Calculated properties

rVV10 gives ZnC (P63/mmc) an average DOS within approximately ±0.4 eV of the Fermi level of 0.161 states/eV per atom. DFT (r2SCAN) gives Ti4C3O (Cmmm, orthorhombic) an average DOS within approximately ±0.4 eV of the Fermi level of 0.311 states/eV per atom. hybrid DFT (HSE06) predicts that the (001) facet of potassium dichloroiodate(I) (C2/c, monoclinic) (8.7 Å film) has an E_vac − E_CBM of 3.5 eV. DFT (PBEsol) predicts that LiNa4I5 (001) (Immm, orthorhombic) (11.2 Å film) has a valence band maximum below the vacuum level of 5.6 eV. revTPSS gives a neutral vacant strontium site in AlRuSr2O6 (Fm-3m, cubic) (40-atom cell) (remark: not the ground state; doubtful: the moment doesn't fit the electron count, so bands are partly filled on this k-mesh) a total spin magnetic moment of the cell of 9.689 μ_B and a maximum atom-resolved spin moment of 1.520 μ_B. PET-OMAD-S (machine-learned potential) predicts that InScSr (100) (P4/nmm, tetragonal) (7.4 Å film) has a γ_surf of 0.8 J/m^2. r²SCAN0 gives neutral aluminum on the gallium site in AlGaBeTe4 (I-4, tetragonal) (35-atom cell) a computed largest spacing between adjacent energy levels near the Fermi level of 2.740 eV and a computed electronic gap between occupied and empty levels of 2.740 eV. hybrid DFT (HSE06) predicts that the neutral barium self-interstitial in GaPt3Ba2 (Pmm2, orthorhombic) (24-atom cell) has an average DOS within approximately ±0.4 eV of the Fermi level of 0.348 states/eV per atom. DFT (PBEsol) gives ZnRuMnV (110) (F-43m, cubic) (6.2 Å film) (remark: doubtful) an average DOS within approximately ±0.2 eV of the Fermi level of 0.838 states/eV per atom, a DOS spin polarization near E_F of -26.99 % and a maximum atom-resolved spin moment of 3.306 μ_B. PET-OMat-S (machine-learned potential) predicts that a neutral C interstitial in MnPd3 (P63/mmc) (24-atom cell, Pd-rich) has a ΔE_f of 1.2 eV. hybrid DFT (HSE06) predicts that BiZr2Sc (001) (Cmcm, orthorhombic) (4.3 Å film) (remark: doubtful: it includes the strain energy of another functional's geometry) has a γ_surf of 1.4 J/m^2. MACE-MPA-0 (machine-learned potential) predicts that nitrogen incorporated on the sulfur sublattice (site 4 of 8) in SnWTa2S8 (P1, triclinic) (1 in 16) (remark: doubtful: it includes the strain energy of another functional's geometry) has a ΔE_sub of 0.7 eV. DFT (r2SCAN) predicts that PaCs2F7 (001) (C2/c, monoclinic) (13.9 Å film) has a γ_surf of 0.2 J/m^2. DFT (r2SCAN) gives Al substituting for Si in Ag2ZnSiTe4 (I-42m) (1 in 5) a unit cell dimension a of 6.069 Å, a cell parameter along the c axis of 13.03 Å, an average distance from the dopant site to its 4 nearest neighbors of 2.630 Å and a relative variation of the volume per atom of 0.113 %. DFT (r2SCAN) predicts that hexagonal iron germanide (P6/mmm, hexagonal) has an average DOS within approximately ±0.4 eV of the Fermi level of 0.541 states/eV per atom, a DOS spin polarization near E_F of -6.16 % and a maximum atom-resolved spin moment of 2.419 μ_B. Measurements on it find an ordered moment of 1.5 μB (B35-type hexagonal kagome (CoSn type), single crystal, for Fe, neutron scattering). vdW-DF-cx+U gives HoNaS2 (R-3m, rhombohedral) (remark: not the ground state) a maximum atom-resolved spin moment of 3.942 μ_B. hybrid DFT (HSE06) gives a neutral vacant palladium site (4-fold site) in In4AgPd3Ba2 (C222, orthorhombic) (30-atom cell, from the pure elements) (remark: doubtful: it includes the strain energy of another functional's geometry) a ΔE_f of 1.5 eV. DFT (r2SCAN) predicts that molybdenum incorporated on the chromium sublattice in Co7Cr (Fm-3m, cubic) (1 in 4) has an average DOS within approximately ±0.4 eV of the Fermi level of 0.864 states/eV per atom, a DOS spin polarization near E_F of -12.30 %, a total spin magnetic moment of the cell of 54.9 μ_B and a maximum atom-resolved spin moment of 2.472 μ_B. hybrid DFT (HSE06) gives a (110)-oriented film of PtRuP (about 8 Å thick) an E_vac − E_F of 4.8 eV. r²SCAN+SOC predicts that Zn4Zr3Se (I4/mcm, tetragonal) has an average DOS within approximately ±0.4 eV of the Fermi level of 0.476 states/eV per atom. hybrid DFT (HSE06) predicts that the (100) surface of NaFeF3 (Pnma) (11.3 Å film) has a net magnetic moment μ of 0.8 μB per atom. DFT (r2SCAN) gives gold incorporated on the indium sublattice in delafossite silver indium oxide (1 in 7) a unit cell dimension a of 3.292 Å, a cell parameter along the c axis of 18.97 Å, an average distance from the dopant site to its 6 nearest neighbors of 2.220 Å and a relative variation of the volume per atom of 0.196 %. DFT (PBEsol) gives a neutral Li interstitial in LaYbO3 (Pnma) (40-atom cell, from the pure elements) (remark: doubtful) a ΔE_f of -1.2 eV. hybrid DFT (HSE06) predicts that a sheet of ScOI has a computed largest spacing between adjacent energy levels near the Fermi level of 3.121 eV and a computed electronic gap between occupied and empty levels of 3.121 eV.